Calculated properties

| Crystal | Symmetry | Case | observed | Method | Remark | Result |
|---|---|---|---|---|---|---|
| ordered MoS₁.₅Se₀.₅ | R3m, #160 | neutral V_Se (site 1 of 2), 36-atom cell | MoS1.5Se0.5 (alloy, P63/mmc): optical gap = 1.79 eV (1 layer, photoluminescence) | HSE06+D3(BJ) | - | theoretical largest eigenvalue gap in the neighborhood of the Fermi level 0.720 eV; theoretical energy of the lowest unoccupied state relative to the highest occupied state 0.720 eV |
| Heusler MnFe₂Al | Fm3̄m, #225 | Pt_Al, 25% Pt | - | DFT (PBEsol) | not the ground state | a-axis length 5.635 angstrom; average nearest-neighbor distance at the 8-coordinate dopant site 2.481 angstrom; volume change per atom 1.891 % |
| Mo3ReS6Te2 | Pmm2 | - | - | SG4 | - | density of states within about 0.4 eV of the Fermi energy 0.266 states/eV per atom |
| Sr₈Cd₂In₂SnSi₃ | Fmm2, #42 | - | - | HSE06 hybrid DFT | - | theoretical VBM–CBM gap 0.00 eV |
| Mo4SSe5Te2 | P1 | - | - | r²SCAN+SOC | - | theoretical largest eigenvalue gap in the neighborhood of the Fermi level 0.736 eV; theoretical energy of the lowest unoccupied state relative to the highest occupied state 0.736 eV |
| Cu₂Nb₈O₂₁ | C2/m, #12 | - | - | MACE-MPA-0 (machine-learned potential) | - | formation energy per atom -2.46 eV atom⁻¹ |
| orthorhombic LuFeO₃ | Pnma, #62 | - | saturation moment per atom = 0.0108 μB (orthoferrite, in a saturating field, weak ferromagnetic moment of canted antiferromagnet) | DFT (PBEsol) | - | magnetic moment 0.53 Bohr magnetons per atom |
| RhNi₃Al₄ | P4/mmm, #123 | Pd_Rh, 1 in 4 | - | HSE06 hybrid DFT | - | density of states within about 0.4 eV of the Fermi energy 0.303 states/eV per atom |
| Ta₅Ga₂C₃ | R3̄m, #166 | Cl_C (site 2 of 2), 16.7% Cl | - | r2SCAN meta-GGA | - | density of states within about 0.4 eV of the Fermi energy 0.343 states/eV per atom |
| PtSe₂ | R3̄m, #166 | 2D slab, 5 layers | - | v2-sregTM | - | electron affinity 4.75 eV |
| ordered W₀.₆Mo₀.₄S₂ | - | neutral V_S (site 4 of 5) in a sheet, 30-atom cell | - | r²SCAN+rVV10 | - | electron affinity 4.79 eV |
| Ti₃Te | Pm3̄m, #221 | - | - | r2SCAN meta-GGA | - | density of states within about 0.2 eV of the Fermi energy 1.228 states/eV per atom |
| YbAuSb | - | slab cut parallel to the (101̄0) plane, about 8 Å thick, with Pd for the outermost Au | - | HSE06 hybrid DFT | - | theoretical VBM–CBM gap 0.00 eV |
| VNbO₄ (100) | Cmm2, #35 | 13.1 Å film | - | HSE06 hybrid DFT | - | magnetic moment 0.33 Bohr magnetons per atom |
| P₂S₃ | Pmn2₁, #31 | 2D slab, 4 layers | - | r²SCAN+D3(BJ) | - | theoretical VBM–CBM gap 2.55 eV |
| Sr₃Au₂In₇ (100) | C2/m, #12 | 10.0 Å film | - | r²SCAN+rVV10 | - | E_vac − E_F 3.50 eV |
| Ti2TaMo3 | P3m1 | neutral Mo vacancy (next to 3 Mo, 3 Ta and 2 Ti), 36-atom cell, from the pure elements | - | HSE06 hybrid DFT | doubtful: it includes the strain energy of another functional's geometry | defect formation enthalpy ΔH_f 3.39 eV |
| NbMoSn₂S₈ | Pmm2, #25 | - | - | MS0 | - | density of states within about 0.4 eV of the Fermi energy 0.368 states/eV per atom |
| La2Pt3SnSi4 | P-4m2 | neutral Pt-on-Si antisite (site 2 of 3), 30-atom cell, from the pure elements | - | MACE-MPA-0 (machine-learned potential) | - | defect formation enthalpy ΔH_f 0.92 eV |
| RuPdSi₄ | R3̄m, #166 | - | - | PBEsol+DMFT | - | maximum PM-phase persistent d-shell moment 0.059 μB; largest instantaneous d-shell magnetic moment 1.358 μB |
| AgZnGaSe₃ | P1, #1 | - | - | r2SCAN meta-GGA | - | shear modulus (VRH average) 21.77 GPa; VRH-averaged elastic modulus E 58.23 GPa; Poisson's ratio (Hill) 0.338; v_L (polycrystal) 4.020 km s⁻¹; S-wave velocity of the polycrystalline material 1.990 km s⁻¹; Debye temperature derived from elastic moduli 230.0 K |
| RuNiCu₂ (112̄0) | R3m, #160 | 7.7 Å film | - | HSE06 hybrid DFT | doubtful: the cells may be in different spin or electronic states, so their differences needn't come from the stated change | E_vac − E_F 4.32 eV |
| SnN₂ (001) | Pa3̄, #205 | 12.7 Å film | - | r2SCAN meta-GGA | - | VBM depth below vacuum 4.24 eV |
| Cd5HgS4Se2 | P3m1 | neutral S vacancy (site 4 of 4), 36-atom cell, from the pure elements | - | PET-OMat-S (machine-learned potential) | - | defect formation enthalpy ΔH_f 2.67 eV |
| MgZn₃SSe₃ (010) | Cm, #8 | 10.0 Å film | - | r²SCAN+D4 | - | electron affinity 3.36 eV |
| Mg₃RuPd₂In₃ | P6̄2m, #189 | - | - | DFT (PBEsol) | - | density of states within about 0.4 eV of the Fermi energy 0.434 states/eV per atom; shear modulus (VRH average) 35.21 GPa; VRH-averaged elastic modulus E 93.86 GPa; elastic modulus C11 158.9 GPa; elastic modulus C12 89.12 GPa; elastic modulus C13 70.14 GPa |
| Fe₂PtNi (101̄0) | R3̄m, #166 | 4.5 Å film | - | PET-OMat-S (machine-learned potential) | - | γ_surf 1.95 J m⁻² |
| V₂MoMn | P4/mmm, #123 | Cu_Mn, 1 in 8 | - | DFT (PBEsol) | - | density of states within about 0.4 eV of the Fermi energy 0.705 states/eV per atom |
| Mo₂V₂S₃Te₅ | P3m1, #156 | neutral Va_Te (site 5 of 5), 36-atom cell | - | r²SCAN+rVV10 | - | density of states within about 0.4 eV of the Fermi energy 0.225 states/eV per atom; spin polarisation in the vicinity of the Fermi level 16.59 %; total magnetic moment per cell 7.977 μB; largest single-site spin moment (m_max) 1.703 μB |
| La3In2 | Immm | - | - | rMS-RPBEl | - | density of states within about 0.4 eV of the Fermi energy 0.870 states/eV per atom |
| zinc-blende BeSe | F4̄3m, #216 | Au_Be, 1 in 27 | - | r2SCAN meta-GGA | - | a-axis length 5.192 angstrom; average nearest-neighbor distance at the 4-coordinate dopant site 2.500 angstrom; volume change per atom 1.711 % |
| CdHg₃Se₂Te₂ | R3m, #160 | - | - | DFT (PBEsol) | - | bulk modulus K 46 GPa |